First-principles data

* Cd3O2S [Cc]: HSE06 hybrid DFT computed band gap 1.14 eV
* Ca4CoO6 (calcium cobalt oxide) [R-3c]: r2SCAN+rVV10 density 4.00 g/cm³, energy above competing phases -1 meV/atom, cohesive energy 5.55 eV/atom
* ordered Ba0.5Ca0.5TiO3 [Amm2]: G₀W₀@r2SCAN (with r2SCAN's spin-orbit coupling added) computed least direct gap by G0W0 with spin-orbit coupling 4.80 eV, computed excess of the least direct gap over the band gap by G0W0 with spin-orbit coupling 0.72 eV
* MgCd2Se3 (magnesium cadmium selenide) [Imm2]: HSE06 hybrid DFT computed band gap 2.12 eV
* (11-20) Ag24S8BrF7 surface [R3]: r2SCAN meta-GGA surface energy 0.25 J/m2
* ordered AgInTe0.5S1.5 [C2]: r2SCAN+rVV10 shear modulus 13 GPa, Young's modulus 37 GPa
* AgCuVO4 [Pnma]: r2SCAN+U largest atomic moment 0.64 μB, magnetisation 0.00 T, lead of parallel spins over the best other order -27 meV per magnetic atom [measured: ordered moment = 0.13 μB (for Cu, 0.13 K, neutron powder diffraction)]
* TbTiGe [I4/mmm]: r2SCAN meta-GGA shear modulus 59 GPa, Young's modulus 145 GPa
* Ba2Sc2O5 (barium scandium oxide) [Pbam]: HSE06 hybrid DFT least vertical distance from the electrons' band to the next, near its edge, in HSE06, up to 5 eV 0.06 eV
* GaO (gallium oxide) [Imm2]: r2SCAN+rVV10 bulk modulus 67 GPa
* Zn3Al2Te6 (zinc aluminum telluride) [R3], (10-11) face: r2SCAN meta-GGA surface energy 0.44 J/m2
* ThHf2N4 (thorium hafnium nitride) [Pnma], (111) face: r2SCAN meta-GGA surface energy 1.73 J/m2